Computed values

Calculations on CdAs2 [I4122] (uniaxial strain ∥ [110]: -1.5%) with r²SCAN yield an atomic volume of 25.2 Å³ per atom.
Calculations on In3GaAsPSb2 [Cm] with HSE yield an atomic volume of 29.3 Å³ per atom.
With HSE, we obtain for YIn2GaN4 [Pmm2] an atomic volume of 14.9 Å³ per atom.
Calculations on SrAu2Al3 [P6/mmm] with PET-OMAD-S (machine-learned potential) yield an atomic volume of 19.4 Å³ per atom.
With rev-vdW-DF2, we obtain for ZrAgGa2 [P4/mmm] (at 3 GPa) an atomic volume of 17.1 Å³ per atom.
Calculations on Bi2GeO5 [Cmc21] with GGA-PBEsol yield an atomic volume of 14.4 Å³ per atom. As measured, Bi2GeO5 (Cmc21) has a volume of 14.46 Å³/atom (diffraction).
Calculations on Na3LiSr2O4 [Cm] ((100) in-plane biaxial strain of +1%) with GGA-PBEsol yield an atomic volume of 14.6 Å³ per atom.
With GGA-PBEsol, we obtain for AgNiSn [P4/nmm] an atomic volume of 17.1 Å³ per atom.
Calculations on In2BiSbSe4Te2 [Cm] with rVV10 yield an atomic volume of 29.9 Å³ per atom.
Calculations on Pt3Pd [I4/mmm] ((001) in-plane biaxial strain of +1.5%) with EAM (force field) yield an atomic volume of 15.0 Å³ per atom.
With SG4, we obtain for LaTaO4 [Cmc21] (+3% biaxial strain in the (100) plane) an atomic volume of 14.1 Å³ per atom. Measurements on unstrained LaTaO4 (Cmc21) find a volume of 13.72 Å³/atom (diffraction).
Calculations on Ta2Nb7 [C2/m] ((100) in-plane biaxial strain of +1%) with PET-MAD-S 1.6 (machine-learned potential) yield an atomic volume of 18.3 Å³ per atom.